Ir2P3H9 (space group #155) / DFT-r2SCAN / heat of formation -0.15 eV atom⁻¹
ZnBaGe2S6 (space group #1) / r²SCANh / volume per atom 23.5 Å³/atom
CuLuAs2 (space group #129) / r²SCAN+rVV10 / theoretical density 9.14 g/cm^3 / formation energy with respect to competing phases -17 meV atom⁻¹ / E_coh 4.58 eV atom⁻¹ / DOS at EF 0.18 per eV per atom
cubic perovskite MnCsCl3 / DFT-HSE06 / decrease in HSE06 Eg on switching to the FM configuration 1.71 eV / FM-state bandgap (HSE06) 3.54 eV
NbZr2EuN4 (space group #166) / DFT-r2SCAN / theoretical density 7.98 g/cm^3 / formation energy with respect to competing phases 55 meV atom⁻¹ / E_coh 6.52 eV atom⁻¹ / DOS at EF 0.40 per eV per atom
CuSr2SbO6 (space group #87) / DFT-r2SCAN / theoretical Eg (direct) 0.54 eV
MnBa3Ge (space group #129) / DFT-r2SCAN / heat of formation -0.30 eV atom⁻¹
HgBr2 (space group #12) / r²SCAN+rVV10 / theoretical density 6.31 g/cm^3 / E_coh 1.78 eV atom⁻¹ [experiment: HgBr2 (Cmc21): cohesive energy 1.57 eV per atom (heats of formation); HgBr2 (orthorhombic, Cmc21): density 6.053 g/cm³]
AlKAs2S5 (space group #5) / r²SCAN+rVV10 / theoretical density 2.63 g/cm^3 / formation energy with respect to competing phases 29 meV atom⁻¹ / E_coh 3.66 eV atom⁻¹
SrCa4O5 (space group R-3m) / an optimally tuned hybrid (PBE-based, with a spin-orbit correction) / min. direct gap minus Eg (optimally tuned hybrid DFT) 0.36 eV
Fe2Mo3O12 (space group Imm2) / r²SCAN+U / total magnetic moment per atom 0.00 μB per atom
MnYPO (space group #129) / DFT-r2SCAN / theoretical Eg (direct) 1.23 eV
K2Mn2V9O17 (space group P21/m) / r²SCAN+U (remark: the magnetic order is undecided) / maximum local moment m_max 4.01 μ_B / magnetisation μ0M 0.22 T / ferromagnetic stabilization energy relative to the lowest competing magnetic order -14 meV per magnetic atom
Ni6SeO8 (space group #225) / r²SCAN+U / volume per atom 10.0 Å³/atom
SiB2O5 (space group Cc) / DFT-HSE06 / theoretical Eg (direct) 7.46 eV
ReSeS (space group #2) / DFT-HSE06 / theoretical Eg (direct) 1.85 eV [experiment: ReSeS (alloy, P-1): optical gap 1.39 eV (exciton peak in optical absorption)]
Cs2SnBr2Cl2 (space group I4/mmm) / r²SCAN+rVV10 / heat of formation -1.73 eV atom⁻¹
CsFeUO5 (space group P-3m1) / r²SCAN+U / theoretical density 5.77 g/cm^3 / formation energy with respect to competing phases 72 meV atom⁻¹
YNaCl4 (space group #10) / DFT-HSE06 / theoretical bandgap 5.50 eV
Co4KO5 (space group #12) / r²SCAN+U / maximum local moment m_max 2.89 μ_B / magnetisation μ0M 0.11 T / ferromagnetic stabilization energy relative to the lowest competing magnetic order -67.4 meV per magnetic atom
PdCrP (space group #62) / DFT-PBE / volume per atom 14.1 Å³/atom
Cu2La4O4Se3 (space group #38) / r²SCAN+rVV10 / total magnetic moment per atom 0.00 μB per atom
TbKTe4 (space group #125) / DFT-PBE / theoretical density 5.60 g/cm^3
ReCoO4 (space group #65) / DFT-r2SCAN / total magnetic moment per atom 0.00 μB per atom
ZnPtIr2Hf2 (space group #164) / DFT-r2SCAN / theoretical bandgap 0.00 eV
BiTlOF2 (space group #129) / DFT-r2SCAN / theoretical density 8.03 g/cm^3 / E_coh 3.67 eV atom⁻¹
OsSc4Cl5 (space group #12) / DFT-r2SCAN / heat of formation -1.72 eV atom⁻¹
GaMgSc (space group #189) / DFT-r2SCAN / heat of formation -0.32 eV atom⁻¹
ordered Sn0.5Ge0.5F4 (space group #65) / DFT-HSE06 / theoretical bandgap 5.91 eV
Pt5Sc2NpLu2 (space group #11) / DFT-r2SCAN / theoretical density 13.50 g/cm^3 / formation energy with respect to competing phases 14 meV atom⁻¹ / E_coh 6.23 eV atom⁻¹ / DOS at EF 0.55 per eV per atom
Sr3Al2P4 (space group C2/c) / DFT-r2SCAN / theoretical density 3.26 g/cm^3 / formation energy with respect to competing phases -48 meV atom⁻¹ / E_coh 4.09 eV atom⁻¹
ThBaF6 (space group #187) / DFT-HSE06 / total magnetic moment per atom 0.00 μB per atom